{"compound": "nickel", "method": "DFT-LDA", "bulk modulus [GPa]": 252, "experiment": "bulk modulus = 190 GPa (polycrystal, 300 K)"}
{"compound": "ThCr₂B₆", "space_group": "Immm, No. 71", "system": "-3% uniaxial deformation along [001]", "method": "r²SCAN+rVV10", "density of states within about 0.2 eV of the Fermi energy [states/eV per atom]": 0.323}
{"compound": "cupric telluride", "system": "2D slab", "method": "DFT (PBE)", "remark": "without LO-TO splitting", "top zone-centre optical mode [1/cm]": 200}
{"compound": "NbV₂MoSe₆", "space_group": "R3, No. 146", "method": "DFT (PBEsol)", "mean atomic volume [A^3/atom]": 18.9}
{"compound": "ordered Sn₀.₃₇₅Ge₀.₆₂₅", "space_group": "P3m1, No. 156", "system": "+2% uniaxial deformation along [11̄00]", "method": "DFT (PBE)", "mean atomic volume [A^3/atom]": 28.7}
{"compound": "WPtTe4", "space_group": "P-3m1", "method": "DFT (PBEsol)", "mean atomic volume [A^3/atom]": 25.0}
{"compound": "ordered Cd₀.₅Hg₀.₅Br₂", "space_group": "C2/m, No. 12", "system": "in the CdHgCl₄ lattice", "method": "PBE+D3(BJ)", "remark": "without LO-TO splitting", "top zone-centre optical mode [1/cm]": 173}
{"compound": "BaSrHf₂O₆", "space_group": "P4/mmm, No. 123", "system": "shear strain of +2.4% between the [110] and [001] directions", "method": "rev-vdW-DF2", "direction-averaged hole mass m_h (harmonic mean) [m_0]": 1.159}
{"compound": "Ga₂AlAs₃", "space_group": "Imm2, No. 44", "system": "-1.6% uniaxial deformation along [010]", "method": "DFT (PBEsol)", "wavenumber of the lowest-lying optical phonon at the Brillouin zone centre (negative if imaginary) [1/cm]": 73.12}
{"compound": "PdVGeSi", "space_group": "Pm, No. 6", "method": "DFT (PBEsol)", "D_calc [g/cm^3]": 7.365, "average distance from each atom to its closest neighbor [angstrom]": 2.469, "cell parameter a [angstrom]": 5.834, "lattice constant b [angstrom]": 3.063, "c-axis lattice parameter [angstrom]": 6.517, "conventional unit cell angle β [degrees]": 91.94}
{"compound": "GeCrTe₃", "system": "2D slab, under an in-plane biaxial strain of +2.4%", "method": "DFT-LDA", "electron effective mass [m_0]": 0.69}
{"compound": "copper", "system": "+3% isotropic strain within the (110) plane", "method": "r2SCAN meta-GGA", "mean atomic volume [A^3/atom]": 12.0, "experiment": "unstrained Cu (Fm-3m): volume = 11.83 Å³/atom (diffraction)"}
{"compound": "GeSi2N4", "space_group": "Imma", "system": "-0.8% biaxial strain in the (001) plane", "method": "GFN1-xTB (tight binding)", "electron effective mass [m_0]": 0.35}
{"compound": "CuZnO2", "space_group": "P3m1", "method": "MACE-MPA-0 (machine-learned potential)", "bulk modulus [GPa]": 126}
{"compound": "CaAgAs", "space_group": "P63/mmc", "system": "+3% uniaxial strain along [11-20], other dimensions held", "method": "DFT (PBEsol)", "E_strained − E_unstrained [meV atom⁻¹]": 7.722, "uniaxial stress (+ tensile, − compressive) [GPa]": 3.854}
{"compound": "V₂GaO₄", "space_group": "Fd3̄m, No. 227", "system": "+1% isotropic strain within the (110) plane", "method": "AM05", "density of states within about 0.4 eV of the Fermi energy [states/eV per atom]": 0.662}
{"compound": "β-nickel monoaluminide", "method": "DFT (PBEsol)", "bulk modulus [GPa]": 173, "experiment": "bulk modulus = 158 GPa"}
{"compound": "Hf₂ZrGeO₈", "space_group": "Pmm2, No. 25", "method": "DFT (PBE)", "D_calc [g/cm^3]": 8.037, "average distance from each atom to its closest neighbor [angstrom]": 2.014, "cell parameter a [angstrom]": 3.532, "lattice constant b [angstrom]": 3.548, "c-axis lattice parameter [angstrom]": 10.69, "mean distance between the germanium site and the 4 closest atoms [angstrom]": 1.977}
{"compound": "SrCaFeBiO₆", "space_group": "F4̄3m, No. 216", "system": "in the SrCaFeNbO₆ lattice", "method": "DFT (PBEsol)", "calculated electronic band gap [eV]": 0.00}
{"compound": "silicon(IV) oxide", "space_group": "Cmcm, No. 63", "system": "+0.5% isotropic strain within the (100) plane", "method": "r2SCAN meta-GGA", "maximum first-shell bond length around oxygen [angstrom]": 1.611, "strain component in the direction normal to (100) [%]": -1.862}
{"compound": "Sc₂GeHfO₆", "space_group": "R3̄, No. 148", "system": "pressurized to 3 GPa", "method": "DFT (PBEsol)", "cell parameter a [angstrom]": 5.469, "c-axis lattice parameter [angstrom]": 14.85, "D_calc [g/cm^3]": 5.662, "average distance from each atom to its closest neighbor [angstrom]": 2.049, "mean distance between the germanium site and the 6 closest atoms [angstrom]": 2.302}
{"compound": "SmPtCoGe₂", "space_group": "P4/nmm, No. 129", "method": "DFT (PBE)", "ΔH_f [eV per atom]": -0.73}
{"compound": "SrIn₂As₂", "space_group": "P6₃/mmc, No. 194", "system": "ε = -3.6% along [112̄0], all other strain components zero", "method": "HSE06 hybrid DFT", "calculated electronic band gap [eV]": 0.51}
{"compound": "zinc-blende boron monoarsenide", "method": "WC", "ΔH_f [eV per atom]": -0.05}
{"compound": "cadmium pyrotantalate", "space_group": "Fd3̄m, No. 227", "system": "+3% isotropic strain within the (001) plane", "method": "DFT (PBE)", "mean atomic volume [A^3/atom]": 13.6, "experiment": "unstrained Cd2Ta2O7 (Fd-3m): volume = 12.71 Å³/atom (diffraction)"}
{"compound": "C15 ZrFe₂", "space_group": "Fd3̄m, No. 227", "system": "-1.5% uniaxial deformation along [110]", "method": "EAM (force field)", "mean atomic volume [A^3/atom]": 13.6, "experiment": "unstrained ZrFe2 (Fd-3m): volume = 14.83 Å³/atom (diffraction)"}
{"compound": "Pb₂SbTaO₆", "space_group": "Pmm2, No. 25", "method": "rev-vdW-DF2", "D_calc [g/cm^3]": 8.297, "average distance from each atom to its closest neighbor [angstrom]": 2.068, "cell parameter a [angstrom]": 3.961, "lattice constant b [angstrom]": 8.037, "c-axis lattice parameter [angstrom]": 5.112, "mean distance between the antimony site and the 5 closest atoms [angstrom]": 2.217}
{"compound": "Mg2SnSiN4", "space_group": "C2", "system": "at 12 GPa", "method": "DFT (PBE)", "mean atomic volume [A^3/atom]": 11.6}
{"compound": "Hg2Zn2S3Se", "space_group": "Pm", "method": "DFT (PBE)", "remark": "without LO-TO splitting", "top zone-centre optical mode [1/cm]": 294}
{"compound": "LiFe₂CuO₆", "space_group": "R32, No. 155", "method": "DFT (PBE)", "remark": "not the ground state", "D_calc [g/cm^3]": 5.038, "average distance from each atom to its closest neighbor [angstrom]": 1.885, "cell parameter a [angstrom]": 4.998, "c-axis lattice parameter [angstrom]": 12.71, "mean distance between the iron site and the 6 closest atoms [angstrom]": 1.883}
{"compound": "B₂NAs", "space_group": "P4̄m2, No. 115", "method": "DFT (PBEsol)", "mean atomic volume [A^3/atom]": 9.5}
{"compound": "moly disulfide", "system": "2D slab", "method": "HSE06@PBE", "remark": "doubtful: the step to a band edge, which was taken from another method's bands, may not hold here", "calculated lowest direct bandgap [eV]": 2.467}